r2SCAN+U run on TlCrTeO6 in P-31c finished: largest local moment = 2.39 μ_B, magnetization = 0.00 T, FM stabilisation energy against the most favourable competing order = -8 meV per magnetic atom
r²SCAN run on SmCrB4 in Pbam (remark: 4f moments left out) finished: largest local moment = 1.77 μ_B, magnetization = 0.00 T, modulus of the electron spin polarization P(EF) = 0.00 %, FM stabilisation energy against the most favourable competing order = -247 meV per magnetic atom
revTPSS run on Mn3Al2B2 in Cmmm finished: largest local moment = 1.77 μ_B, magnetization = 0.17 T, modulus of the electron spin polarization P(EF) = 37 %, FM stabilisation energy against the most favourable competing order = 21 meV per magnetic atom
r2SCAN+U run on CaCuGe2O6 in C2/c finished: largest local moment = 0.76 μ_B, magnetization = 0.00 T, FM stabilisation energy against the most favourable competing order = -4 meV per magnetic atom
r2SCAN+U run on NiTaO4 in I4_1md finished: largest local moment = 1.17 μ_B, magnetization = 0.18 T, FM stabilisation energy against the most favourable competing order = 38 meV per magnetic atom
r²SCAN run on CoPdSn4 in P4/mmm (remark: the magnetic order is undecided) finished: largest local moment = 0.42 μ_B, magnetization = 0.00 T, modulus of the electron spin polarization P(EF) = 0.00 %, FM stabilisation energy against the most favourable competing order = -1 meV per magnetic atom
r2SCAN+U+rVV10 run on BaCoTeO6 in P312 finished: largest local moment = 0.95 μ_B, magnetization = 0.00 T, FM stabilisation energy against the most favourable competing order = -1 meV per magnetic atom
r²SCAN run on SrNi5P2 in R-3m (remark: the magnetic order is undecided) finished: largest local moment = 0.20 μ_B, magnetization = 0.06 T, modulus of the electron spin polarization P(EF) = 26 %, FM stabilisation energy against the most favourable competing order = 0.0 meV per magnetic atom
r²SCAN run on InNb3N4 in Pm-3m finished: largest local moment = 0.39 μ_B, magnetization = 0.00 T, modulus of the electron spin polarization P(EF) = 0.00 %, FM stabilisation energy against the most favourable competing order = -25 meV per magnetic atom
r²SCAN run on BiMnS2Cl in Pnma finished: largest local moment = 4.34 μ_B, magnetization = 0.00 T, FM stabilisation energy against the most favourable competing order = -27 meV per magnetic atom
r²SCAN run on Ni12Ga3Sn in P4/mmm (remark: the magnetic order is undecided) finished: largest local moment = 0.42 μ_B, magnetization = 0.20 T, modulus of the electron spin polarization P(EF) = 62 %, FM stabilisation energy against the most favourable competing order = 0.0 meV per magnetic atom
r2SCAN+U run on double perovskite Ba2MnMoO6 in Fm-3m finished: largest local moment = 4.22 μ_B, magnetization = 0.00 T, FM stabilisation energy against the most favourable competing order = -12 meV per magnetic atom; vs observed: ordered moment = 4.04 μB (cubic rock-salt-ordered double perovskite, powder, for Mn, neutron diffraction)
r2SCAN+U run on MnAlSbO5 in Pbam finished: largest local moment = 2.53 μ_B, magnetization = 0.00 T, FM stabilisation energy against the most favourable competing order = -17 meV per magnetic atom
r²SCAN run on SrFeSbO5 in Pbam finished: largest local moment = 3.82 μ_B, magnetization = 0.00 T, FM stabilisation energy against the most favourable competing order = -8 meV per magnetic atom
r2SCAN+U run on Sr2Cu(AsO4)2 in C2/m finished: largest local moment = 0.71 μ_B, magnetization = 0.00 T, FM stabilisation energy against the most favourable competing order = -10 meV per magnetic atom
r²SCAN run on Co2ZrO6 in P-31m finished: largest local moment = 0.59 μ_B, magnetization = 0.26 T, modulus of the electron spin polarization P(EF) = 100 %, FM stabilisation energy against the most favourable competing order = 13 meV per magnetic atom